* AgIr (Cmmm), same cell size and shape as IrCu: r²SCAN average nearest-neighbor distance ⟨dNN⟩ 2.573 Å, ⟨d⟩ from the Ag site to its 10 NNs 2.623 Å
* GeSi5 (I-4m2), biaxial ε∥ = -0.75%, (001) plane: Tersoff (force field) E(ε) − E(0) 1.040 meV per atom, average in-plane normal stress (+ tensile, − compressive) -1.092 GPa
* AlHf2Zr3 (R32): GGA-PBEsol V/N 21.0 A^3/atom
* C6MoNbW4 (P-6m2), biaxial ε∥ = -3%, (0001) plane: revPBE density of states within about 0.4 eV of the Fermi energy 0.247 states/eV per atom
* rocksalt germanium selenide (Fm-3m), biaxial ε∥ = +3%, (001) plane: GGA-PBEsol V/N 22.7 A^3/atom [lab value: unstrained GeSe (Pnma): volume = 22.57 Å³/atom (diffraction)]
* KO6ScZr2 (Amm2): r2SCAN+D3(BJ) electron effective mass 1.63 mₑ
* Mn3Co6Ga2Ge (P-3m1), -1.5% uniaxial strain along [11-20]: MACE-MPA-0 (machine-learned potential) E(ε) − E(0) 1.953 meV per atom, uniaxial stress (+ tensile, − compressive) -3.465 GPa
* BrCaPSr (P4/mmm): GGA-PBEsol VRH shear modulus G 27.90 GPa, polycrystalline Young's modulus (Hill) 68.54 GPa, C11 67.95 GPa, C12 31.85 GPa, C13 10.75 GPa, C33 144.9 GPa